Br7 Cl1 Hf1 Zr1 (No. 1) by DFT-LDA (remark: doubtful) => harmonic average of the effective mass of holes over crystal directions 1.378 m_e
Al4As3P (P-43m) by DFT (PBEsol) => harmonic average of the effective mass of holes over crystal directions 0.257 m_e, G_Hill 40.97 GPa, modulus of elasticity (Hill average) 104.2 GPa, highest Gamma-point phonon wavenumber of the calculated cell 394.9 cm-1, alloy formation enthalpy from the F-43m parent compounds AlP and AlAs 5.049 meV atom⁻¹, VRH Poisson's ratio 0.271
Ge1 S2 Sb2 Te2 (No. 160) by rev-vdW-DF2 (remark: doubtful) => harmonic average of the effective mass of holes over crystal directions 0.854 m_e
In3AlP3Sb (Aem2) by DFT (PBEsol) (remark: doubtful: the gap is so narrow that the bands may be inverted) => harmonic average of the effective mass of holes over crystal directions 0.361 m_e
Pt1 S2 Se2 Sn1 (No. 6) by DFT-LDA => harmonic average of the effective mass of holes over crystal directions 0.441 m_e
Bi4 Ca1 Cd1 O12 (No. 6) by DFT-LDA => harmonic average of the effective mass of holes over crystal directions 2.718 m_e
Ga3 In2 N6 Y1 (No. 157) by rev-vdW-DF2 (remark: doubtful) => harmonic average of the effective mass of holes over crystal directions 2.774 m_e
3R-molybdenum disulphide (No. 160), 2D sheet, 4 layers by PBE+D3(BJ) => harmonic average of the effective mass of holes over crystal directions 0.702 m_e
B4 Mg1 O12 Sr4 Zn1 (No. 12) by mBJ (remark: doubtful) => harmonic average of the effective mass of holes over crystal directions 1.711 m_e
Al2 As5 Ga1 In2 (No. 160) by AM05 => harmonic average of the effective mass of holes over crystal directions 0.107 m_e
In6AlGaP8 (P1) by PBE+D3 => harmonic average of the effective mass of holes over crystal directions 0.188 m_e
2H-molybdenum ditelluride (No. 194), 2D sheet, 1 layer by DFT-LDA => harmonic average of the effective mass of holes over crystal directions 0.701 m_e
Ba1 O5 Pb1 S1 (No. 8) by DFT (PBEsol) => harmonic average of the effective mass of holes over crystal directions 2.435 m_e
Be1 Hg1 Se2 Te2 Zn2 (No. 25) by DFT (PBEsol) (remark: doubtful) => harmonic average of the effective mass of holes over crystal directions 0.534 m_e
As1 In2 P1 (No. 6) by RPBE => harmonic average of the effective mass of holes over crystal directions 0.080 m_e
δ-gallium selenide by DFT-LDA => harmonic average of the effective mass of holes over crystal directions 0.163 m_e; vs lab value: GaSe (P63mc): hole mass 2.16 m_e (film, 1 layer, in the basal plane, room-temperature ARPES)